Computed values

cubic SrCl2 ((001) biaxial strain, ε_∥ = -4.5%, ε_⊥ = 0) was studied in LDA, where its computed smallest direct gap equals 4.862 eV. Experimentally, unstrained SrCl2 (Fm-3m) has a band gap of 7.5 eV.
cubic Na3AsS4 (space group I-43m) was studied in HSE06, where its computed smallest direct gap equals 2.845 eV.
AgAlSnS4 (space group I-4) (-0.8% biaxial strain in the (001) plane) was studied in B1WC, where its computed smallest direct gap equals 2.784 eV.
Within vdW-DF2, trigonal PbAg2Se2 (space group P-3m1) is found to have a computed smallest direct gap of 0.582 eV.
Within HSE06, CdHgZn2S4 (space group I-42m) (on the lattice of MgHgZn2S4) is found to have a computed smallest direct gap of 2.118 eV.
rhombohedral KB2AsO6 (space group R-3) was studied in HSE06, where its computed smallest direct gap equals 5.976 eV.
tetragonal SrAg2S2 (space group I41/amd) (uniaxial strain ε = -1% along [110]) was studied in HSE06, where its computed smallest direct gap equals 3.024 eV, its energy relative to the unstrained cell equals 0.260 meV/atom and its uniaxial stress, positive in tension equals -0.345 GPa.
Within evGW0@r2SCAN, tetragonal NaMgSb (space group P4/nmm) is found to have a computed smallest direct gap of 2.037 eV.
Within PBEsol0, tetragonal ordered InP0.8Sb0.2 (space group I-4) is found to have a computed smallest direct gap of 1.556 eV.
MgSe (space group R3m) (+3% uniaxial strain along [1-100], other dimensions held) was studied in HISS, where its computed smallest direct gap equals 3.891 eV. When unstrained MgSe (zinc blende, F-43m) is measured, the band gap is 4.05 eV (300 K).
Within PBEsol, cubic MgTe (space group F-43m) (uniaxial strain ε = +2% along [110]) is found to have a computed smallest direct gap of 2.274 eV. In experiments on unstrained MgTe (F-43m), the band gap is 3.5 eV (quoted in the Experimental column of Table 1).
rhombohedral As2SSe2 (space group R-3m) was studied in vdW-DF-cx, where its computed smallest direct gap equals 0.240 eV.
Within DD-r2SCANH, cubic KBaP (space group F-43m) is found to have a computed smallest direct gap of 2.350 eV.
cubic HfRhP (space group F-43m) was studied in mTASK, where its computed smallest direct gap equals 1.800 eV.
cubic ordered LiCl0.75Br0.25 (space group Pm-3m) ((001) in-plane biaxial strain of -1.2%) was studied in r²SCAN, where its computed smallest direct gap equals 6.902 eV.
Within r²SCAN, Pb7STe6 (space group R-3m) is found to have a computed smallest direct gap of 0.941 eV.